1. Cl$_6$CsLi$_4$Rb (C2/m, #12): PET-OMAD-S (machine-learned potential) volume 23.1 Å^3/atom
2. HfMo$_2$N$_3$ (P6$_3$/mmc, #194): DFT (PBEsol) ΔH$_f$ -0.91 eV/atom
3. zinc silicon nitride (R3m, #160): GW (G0W0 from PBE) computed E$_g$^dir 1.807 eV
4. titanium orthosilicate (C2/m, #12), uniaxially strained by -1.5% along [010]: DFT (PBEsol) (remark: doubtful) electron effective mass m* 5.47 m₀
5. PbSn (F222), +1% biaxial strain in the (100) plane: DFT (PBEsol) computed bandgap energy 0.00 eV
6. LaBO3 (Pnma), at 6 GPa: DFT (PBEsol) computed E$_g$^dir 4.989 eV
7. Cd$_2$SeTe (P$\bar{4}$m2, #115): MS2 volume 31.3 Å^3/atom
8. C$_2$Ni$_6$ScTe$_2$ (Pm, #6), (100) plane strained biaxially by +1.2%: DFT (PBEsol) volume 14.5 Å^3/atom
9. Al$_3$GaIn$_2$N$_6$ (P3m1, #156), at 5 GPa: DFT (PBE) (remark: without LO-TO splitting) top zone-centre optical mode 814 cm^-1
10. AsGaTa (C2, #5): DFT (PBEsol) ΔH$_f$ -0.31 eV/atom
11. iron(II) oxide (I$\bar{4}$m2, #119), at 4.5 GPa: DFT-LDA net magnetic moment μ 0.00 Bohr magnetons per atom
12. Cu3VSe2S2 (Cmm2): GLLB-SC (remark: doubtful) electron effective mass m* 1.64 m₀
13. MoN$_2$Nb (P$\bar{3}$m1, #164): DFT-LDA volume 10.0 Å^3/atom
14. BaSrMn2O6 (P63/mmc), +1% biaxial strain in the (0001) plane: DFT (PBEsol) (remark: not the ground state) strain along the (0001) plane normal -0.505 %
15. Si$_2$TiV (Cmmm, #65): DFT (PBEsol) ΔH$_f$ -0.48 eV/atom
16. half-Heusler PtSnTi (F$\bar{4}$3m, #216): DFT (PBE) hole conductivity effective mass (directional harmonic mean) 0.740 m₀
17. Co$_{15}$Ga$_2$Nd$_2$ (R$\bar{3}$m, #166): DFT (PBE) volume 13.3 Å^3/atom
18. zinc sulfide (P6$_3$mc, #186), 12 GPa, relaxed from P63mc: PBE+D3(BJ) computed E$_g$^dir 2.789 eV [expt.: ZnS (4H, P63mc) at ambient pressure: band gap 3.85 eV]
19. GeSi$_7$ (Cmm2, #35), at 4.5 GPa: PET-OMAD-S (machine-learned potential) min. optical phonon freq. at Γ (imag. as negative) 90.31 cm^-1
20. SiO2 (P6222), +2.25% shear strain between [1-100] and [11-20]: HSE06@PBE computed E$_g$^dir 7.674 eV [expt.: unstrained SiO2 (P42/mnm): optical gap 8.75 eV (single crystal, 290 K, optical absorption threshold)]
21. Bi3SbSe6, sheet, +2% uniaxial strain in its plane, at right angles to a shortest lattice vector: DFT (PBEsol) total energy per atom referenced to zero strain 2.132 meV/atom, uniaxial stress (tension positive) 1.214 N/m
22. WMo2N3 (P-3m1): SCAN density of states N(E) averaged over approximately E$_F$ ± 0.4 eV 0.445 states/eV per atom
23. O$_9$ReW$_2$ (P$\bar{3}$m1, #164), biaxially strained by +2.4% in the (0001) plane, cell otherwise fixed: DFT (PBEsol) avg. NN distance r$_{NN}$ 1.915 Å, shortest O–neighbor distance in the first coordination shell 1.908 Å, longest O–neighbour distance in the first coordination sphere 1.950 Å
24. tungsten disulfide (P6$_3$/mmc, #194), (0001) plane strained biaxially by +1.2%: DFT-LDA total energy per atom referenced to zero strain 4.660 meV/atom, mean in-plane stress σ$_∥$ (positive = tensile) 3.594 GPa